Simulation summary

DFT-PBEsol run on Pd6Pt2Mn in C2/m (remark: not the ground state) finished: volume = 14.5 Å³ per atom
DFT-PBEsol run on GaNiYb in Pnma finished: volume = 16.9 Å³ per atom
DFT-PBEsol run on SnCr4Nb4 in Imm2 finished: volume = 15.1 Å³ per atom
DFT-PBEsol run on Co5Ir3 in I-4m2 finished: volume = 11.7 Å³ per atom
HSE06+D3 run on AgHS in Aem2 finished: volume = 19.1 Å³ per atom
DFT-PBEsol run on FeTaTi2 in P4/mmm finished: volume = 14.7 Å³ per atom
DFT-r2SCAN run on Zn4MgO5 in Immm finished: volume = 9.6 Å³ per atom
PET-MAD-S 1.6 (machine-learned potential) run on Rh2IrTi in P4/mmm finished: volume = 14.1 Å³ per atom
GAM run on SnZnZrMg in P-1 finished: volume = 19.9 Å³ per atom
DFT-PBEsol run on IrRuMoO6 in P3m1 finished: volume = 9.5 Å³ per atom
DFT-r2SCAN run on MoTaC2 in P4/mmm finished: volume = 10.8 Å³ per atom
MS0 run on PbTl2HgBr4 in C2/m finished: volume = 35.2 Å³ per atom
DFT-HSE06 run on Cs3Rb2I5 in C2/m finished: volume = 56.4 Å³ per atom
DFT-r2SCAN run on Ga2PdPtZr2 in P-6m2 finished: volume = 17.1 Å³ per atom
rVV10 run on Mo3TaSe8 in Pm finished: volume = 21.6 Å³ per atom
DFT-r2SCAN run on IrAuSn4 in P4/mmm finished: volume = 23.2 Å³ per atom
DFT-r2SCAN run on Ag6Rh2Sc7Mg in I4mm finished: volume = 18.8 Å³ per atom
DFT-PBEsol run on Sr6Si2SO in C2/m finished: volume = 28.8 Å³ per atom
HSE12 run on Pd2WHfSi2 in Pmn21 finished: volume = 15.0 Å³ per atom
MACE-MPA-0 (machine-learned potential) run on La4Ag6CuNi in Fmm2 finished: volume = 24.2 Å³ per atom
rVV10 run on antimony telluride in P-3m1 finished: volume = 34.9 Å³ per atom [expt.: Sb2Te3 (R-3m): volume 31.97 Å³/atom (302 K, diffraction)]
DFT-r2SCAN run on BaO in P42/mnm finished: volume = 27.0 Å³ per atom
DFT-r2SCAN run on Pd2Nb2SiGe in Pmn21 finished: volume = 15.5 Å³ per atom
DFT-HSE06 run on CuScSSe in C2/m finished: volume = 19.9 Å³ per atom
SevenNet-0 (machine-learned potential) run on Fe2B in I4/mcm finished: volume = 9.0 Å³ per atom [expt.: volume 9.24 Å³/atom (diffraction)]
DFT-r2SCAN run on CrW2NbN2 in P4mm finished: volume = 12.0 Å³ per atom
DFT-r2SCAN run on SnZn8Sr4GeSi6 in I-42m finished: volume = 19.9 Å³ per atom
r²SCAN+SOC run on PtY3Mg3Si2 in P-62m finished: volume = 21.3 Å³ per atom
PET-MAD-S 1.6 (machine-learned potential) run on AlGaSe3 in Cc finished: volume = 27.9 Å³ per atom
DFT-r2SCAN run on Ag2AuMg3 in P4/mmm finished: volume = 17.8 Å³ per atom
DFT-PBEsol run on Ti4TaRu3Cu2 in R3m finished: volume = 14.4 Å³ per atom
MACE-MPA-0 (machine-learned potential) run on Sn2ZnMgP4O16 in C2/m finished: volume = 12.2 Å³ per atom